Calculated properties

zinc telluride [P6$_4$22, no. 181] by RS-DDH -> computed widest band gap in the vicinity of the Fermi level 0.980 eV, computed E$_{LUMO}$ − E$_{HOMO}$ 0.980 eV; vs experimental value: ZnTe (F-43m): band gap = 2.39 eV (2 K)
Ga6Al2N5P3 [Cm], Sn substituting for P (site 3 of 3), 1 in 6 by vdW-DF-cx -> density of states within about 0.4 eV of the Fermi energy 0.080 states/eV per atom
SrTa2O6 [C2/m], (010) surface, 5.8 Å film by r2SCAN meta-GGA -> EA 2.23 eV
Al5 Ni1 Pd4 [P4/mmm, no. 123], In incorporated on the Al sublattice (site 1 of 3), 1 in 20 by PET-OMat-S (machine-learned potential) -> ΔE$_{sub}$ 1.06 eV
Bi2 In4 S1 Se1 [F222, no. 22] by BEEF-vdW -> density of states within about 0.4 eV of the Fermi energy 0.330 states/eV per atom
Ca2 O3 Sr1 [P$\bar{3}$m1, no. 164] by HSE06 hybrid DFT -> ΔE$_f$ -2.93 eV atom⁻¹
KClF2 [R-3m], Se substituting for Cl, 1 in 8 by HSE06 hybrid DFT (remark: doubtful: the run may have ended in a false, metastable or unconverged electronic or spin state) -> computed widest band gap in the vicinity of the Fermi level 1.898 eV, computed E$_{LUMO}$ − E$_{HOMO}$ 0.890 eV
(010)-oriented Al6 Cu2 Ni1 Pt1 surface [Cm, no. 8], 8.3 Å film by DFT-LDA (remark: doubtful: it includes the strain energy of another functional's geometry) -> γ$_{surf}$ 1.70 J/m^2